First-principles data

We ran HSE06@PBE on the Y2TeO6 (10-11) surface (space group R-3) (14.7 Å film) and found that its electron affinity χ is 2.60 eV.

When the yttrium monoaluminate (11-20) surface (space group R-3c) (7.9 Å film) is calculated with GGA-PBEsol, the electron affinity χ is 2.51 eV.

We ran GGA-PBEsol on the M'-type yttrium orthotantalate (010) surface (5.4 Å film) and found that its electron affinity χ is 3.01 eV.

When the (11-20) surface of BePdF6 (space group R-3) (4.8 Å film) is calculated with LDA, the electron affinity χ is 9.03 eV.

We ran PBEsol+D3(BJ) on the MgZnTe2 (11-20) surface (space group P3m1) (11.0 Å film) and found that its electron affinity χ is 3.46 eV.

When a sheet of ZrNCl (space group R-3m) (2 layers) is calculated with PBE+D2, the electron affinity χ is 4.77 eV.

When the Cs2TiCl3Br3 (11-20) surface (space group R3m) (3.7 Å film) is calculated with GGA-PBEsol, the electron affinity χ is 4.45 eV.

We ran WC on the GaAl2P3 (010) surface (space group Imm2) (5.8 Å film) and found that its electron affinity χ is 5.06 eV.

We ran GGA-PBE on the (100) surface of LaAlO3 (space group I4/mcm) (8.1 Å film) and found that its electron affinity χ is 2.38 eV.

When the (11-20) surface of CdAs2O6 (space group P-31m) (9.8 Å film) is calculated with HSE06@PBE, the electron affinity χ is 5.86 eV.

We ran GGA-PBE on the La2YLuO6 (010) surface (space group Cm) (7.6 Å film) and found that its electron affinity χ is 1.36 eV.

We ran r²SCAN on the zirconium(IV) silicate (100) surface (space group I-4m2) (7.4 Å film) and found that its electron affinity χ is 2.34 eV.

As measured, PbSe (Fm-3m) has an electron affinity of 4.2 eV. When the (001) surface of rock-salt PbSe (space group Fm-3m) (9.3 Å film) is calculated with r²SCAN, the electron affinity χ is 3.57 eV.

When InAs (phase not stated) is measured, the electron affinity is 4.9 eV (vacuum-cleaved surface). We ran RPBE on the (10-10) surface of wurtzite InAs (space group P63mc) (11.3 Å film) and found that its electron affinity χ is 4.26 eV.

Experimentally, Y2O3 (Ia-3) has an electron affinity of 1.84 eV. We ran LDA on the hexagonal yttrium sesquioxide (0001) surface (space group P-3m1) (5.9 Å film) and found that its electron affinity χ is 2.83 eV.

We ran GGA-PBEsol on the Ag4TiS4 (100) surface (space group I-42m) (5.9 Å film) and found that its electron affinity χ is 4.55 eV.

Measurements on SnTe (cubic, Fm-3m) find an electron affinity of 4.5 eV (298 K). When an atomically thin sheet of stannous telluride (space group R-3m) (1 layer) is calculated with r²SCAN, the electron affinity χ is 3.82 eV.

When HfO2 (phase not stated) is measured, the electron affinity is 2.5 eV. When the (100) surface of HfO2 (space group Pca21) (7.9 Å film) is calculated with GGA-PBE, the electron affinity χ is 2.95 eV.

As measured, AlAs (F-43m) has an electron affinity of 3.5 eV (approximate value). When the zincblende aluminium arsenide (110) surface (6.0 Å film) is calculated with MS2, the electron affinity χ is 5.00 eV.

We ran GGA-PBEsol on the calcium bromide chloride (110) surface (space group P2/m) (7.1 Å film) and found that its electron affinity χ is 2.46 eV.

When the Cd2SeTe (11-20) surface (space group P3m1) (6.7 Å film) is calculated with LDA, the electron affinity χ is 3.99 eV.

Experiment gives WS2 (R3m) an electron affinity of 3.62 eV (film, 1 layer, inverse photoemission with UPS). We ran r²SCAN on an atomically thin sheet of tungstenite (tungsten(IV) sulfide) (space group P63/mmc) (3 layers) and found that its electron affinity χ is 4.04 eV.

Experiment gives HgTe (F-43m) an electron affinity of 5.5 eV. We ran GGA-PBE on the mercury(II) telluride (110) surface (space group F-43m) (11.5 Å film) and found that its electron affinity χ is 4.34 eV.

We ran r²SCAN on the SnSiGe2 (11-20) surface (space group P3m1) (4.1 Å film, hydrogen-capped) and found that its electron affinity χ is 2.74 eV.